Nd2Cr3O12 in Pba2; r2SCAN+U; calculated density 3.84 g/cm³; signed distance to the hull of all other phases (positive above) -81 meV per atom
HgB2Se2 in P-3m1; r2SCAN+rVV10; calculated density 6.78 g/cm³; signed distance to the hull of all other phases (positive above) 71 meV per atom; cohesive energy E_c 3.91 eV atom⁻¹
gallium vanadium nitride GaV4N3 in P6_3/mmc; LDA; volume 9 Å³ per atom
lithium beryllium phosphide LiBeP in P6_3mc; r2SCAN; E_form -0.6 eV atom⁻¹
Be2GeSiN4 in C222_1; r2SCAN; modulus of elasticity in shear 142 GPa; Young's modulus E 349 GPa
La-Pt compound La3Pt4 in R-3; r2SCAN; logarithmic average phonon frequency ω_log in r2SCAN 7.6 meV; clean-limit London penetration depth (r2SCAN) 96 nm; coherence length ξ of the defect-free superconductor calculated with the r2SCAN functional 777 nm; electron–phonon coupling constant times mean square phonon energy 41 meV²
NaLiSi12C12 in P3m1; r2SCAN; computed E_g^dir 0.88 eV
praseodymium stannate in Fd-3m; r2SCAN+rVV10; volume 14 Å³ per atom
W5Se4S6 in R3m; r2SCAN+D4; volume 19 Å³ per atom
Zn4BeO5 in P21; TASK; TASK-calculated energy separation between the lowest direct gap and the fundamental gap 0.00 eV
nickel rhodium zirconium oxide NiRh2ZrO6 in R3; r2SCAN; magnetization M 0.2 μ_B/atom
zirconium sulfide Zr3S2 in P6_3/mmc, (10-16) surface plane; r2SCAN; surface formation energy 1.7 J/m2
ordered Mg0.5Cd0.5S in P3m1; HSE06; computed E_g^dir 2.44 eV
Mn2Co4AlSn in R-3m, (01-18) surface; r2SCAN; surface formation energy 2.0 J/m2
RuTeSe in P2_13; HSE06; computed band gap 1.2 eV
yttrium iron boride YFeB2 in Pnma, (101) surface plane; r2SCAN; E_vac − E_F 2.7 eV
BaSrF4 in P4/mmm; r2SCAN; volume 18 Å³ per atom
silver copper indium sulfide AgCuIn2S4 in I-4, bands: hse06, direction: fastest, kelvin: 300, field: 100, length: 50; ensemble Monte Carlo (on r2SCAN's valleys corrected by HSE06); mean electron velocity over the first 50 nm of travel (E = 100 kV/cm) 3.34 10⁷ cm/s; electron drift mobility in the field direction from Monte Carlo simulation 1400 cm²/Vs
AuAlGeSe4 in I-4, temperature: 600, bands: hse06, carriers: holes, doping: 19; AMSET without the carriers' screening of phonons (r2SCAN's bands fitted to HSE06's, with spin-orbit coupling); AMSET-predicted Seebeck coefficient α at n_h = 10¹⁹ cm⁻³ and T = 600 K 543 μV/K; p-type PF_max (AMSET, 600 K) 12.3 μW/(cm K²); doping-optimised p-type AMSET power factor along the most favourable axis at 600 K 13.7 μW/(cm K²); AMSET peak σS² along the most favorable axis divided by σS² along the least favorable axis at equal p-type doping and 600 K 1.4; figure of merit zT at 600 K and optimal hole doping, using an assumed value of κ_l 0.57
lead vanadium oxide Pb2V3O9 in P-3m1; r2SCAN; E_form -2.1 eV atom⁻¹
lanthanum indium selenide LaInSe2 in Fd-3m; r2SCAN+rVV10; magnetization M 0.0 μ_B/atom
lithium niobium tungsten oxide LiNbWO6 in R3; r2SCAN; volume 12 Å³ per atom; vs lab value: LiNbWO6 (P-421m): volume = 11.29 Å³/atom (diffraction)
Nb3O5F4 in P1; r2SCAN+rVV10; free-carrier plasma frequency along the direction where it is highest 3.04 eV
Ba-Ag-Al compound BaAg7Al in Imm2, (011) surface plane; r2SCAN; surface formation energy 0.8 J/m2